rhombohedral BaTiO₃ [R3m], ε = +3% along [0001], all other strain components zero; HSE06; calculated band gap 4.01 eV [experimental value: BaTiO3 (perovskite): band gap 3.2 eV (approximate, undoped)]
ordered Ga₀.₅Al₀.₅N [P3m1], biaxially strained by +2.4% in the (0001) plane; RPBE; calculated band gap 2.33 eV
Al3 As1 P2 [I4̄m2]; GFN1-xTB (tight binding); atomic volume 21.5 Å³ per atom
C1 Si1 [P3m1], biaxially strained by -1.5% in the (0001) plane; r2SCAN+D4; atomic volume 10.4 Å³ per atom [experimental value: unstrained C1 Si1 (R3m): volume 10.36 Å³/atom (diffraction)]
Cu [Fm-3m]; PBEsol; ρ(300 K) 1.7 μΩ cm [experimental value: resistivity 1.75 μΩ cm (cold-worked)]
delafossite YCuO₂ [R3̄m]; PBEsol (remark: doubtful); isotropically averaged linear thermal expansion coefficient (TEC) at 300 K 1.281 ×10⁻⁶ K⁻¹
BaGe [Cmcm]; PET-OMAD-S (machine-learned potential) (remark: without LO-TO splitting); highest phonon wavenumber at q = 0 (without LO–TO splitting) 185 cm^-1
alpha-GeTe [R3m], biaxially strained by +2% in the (112̄0) plane; PBEsol; strain along the (112̄0) plane normal -0.822 %
TaRuRhTi [P4mm]; r²SCAN; electronic density of states near the Fermi level (within about 0.2 eV) 0.774 states/eV per atom; mean Fermi velocity ⟨v_F⟩ 3.850 10⁵ m/s; direction-averaged ω_p 5.233 eV; intraband plasma frequency ω_p (E ∥ ab) 5.093 eV; c-axis Drude plasma frequency 5.502 eV; ρ_0λ averaged over transport directions 8.542 10⁻¹⁶ Ω m²
zinc-blende ZnSe [F-43m], -2% uniaxial strain along [111]; PBEsol; atomic volume 22.1 Å³ per atom [experimental value: unstrained ZnSe (F-43m): volume 22.55 Å³/atom (diffraction)]
CuAl3 [P4/mmm]; LDA; electronic density of states near the Fermi level (within about 0.2 eV) 0.294 states/eV per atom; mean Fermi velocity ⟨v_F⟩ 11.18 10⁵ m/s
Ga1 N2 Y1 [P4̄m2], biaxially strained by -2% in the (001) plane; PBEsol; lattice parameter a 3.389 Å; c-axis lattice parameter 4.958 Å; density 5.441 g cm⁻³; mean nearest-neighbour (NN) spacing 2.053 Å; shortest bond length from Ga to its first coordination sphere 2.003 Å; longest Ga–neighbour distance in the first coordination sphere 2.003 Å
wurtzite ZnS, ε = +2.4% along [0001], all other strain components zero; HSE06@PBE; calculated band gap 3.27 eV [experimental value: unstrained ZnS (2H, P63mc): band gap 3.91 eV (2 K, gap at Gamma)]
LaRuC [P4/nmm]; PBEsol (remark: without LO-TO splitting); highest phonon wavenumber at q = 0 (without LO–TO splitting) 489 cm^-1
AlB2As3 [I-4m2]; PET-MAD-S 1.6 (machine-learned potential); bulk elastic modulus 99 GPa
Al2 As1 Ga1 P2 [P3m1], biaxially strained by +2% in the (0001) plane; LDA; atomic volume 21.3 Å³ per atom
anti-NiAs-type NbN; r²SCAN; ρ(300 K) 18.1 μΩ cm [experimental value: NbN (cubic, Fm-3m): resistivity 58 μΩ cm]
ZrSiC2 [R3m]; rev-vdW-DF2; effective mass of electrons 0.48 mₑ
zinc-blende BAs, biaxially strained by +1.6% in the (111) plane, cell otherwise fixed; GW (G0W0@PBE); calculated band gap 1.71 eV [experimental value: unstrained BAs (F-43m): band gap 1.8 eV (approximate value)]
HfZrCN [P4/mmm]; PBEsol; c13 104.3 GPa; c33 584.4 GPa; c44 172.5 GPa; direction-averaged ω_p 6.252 eV; intraband plasma frequency ω_p (E ∥ ab) 6.107 eV; c-axis Drude plasma frequency 6.531 eV
ordered In₀.₇₅Ga₀.₂₅Sb [P4̄3m]; PET-OMAD-S (machine-learned potential); ΔE_f -0.08 eV/atom
NaLi2F3 [Immm]; PET-MAD-S 1.6+D3(BJ) (machine-learned potential); Θ_D (elastic) 605.1 K
ordered Zn₀.₇₅Cd₀.₂₅Te [P4̄3m]; PBEsol; S-wave velocity of the polycrystalline material 1.877 km s⁻¹; Θ_D (elastic) 202.6 K
Au1 Ge1 La1 [P6₃mc], under 1 GPa pressure; PBEsol; calculated band gap 0.00 eV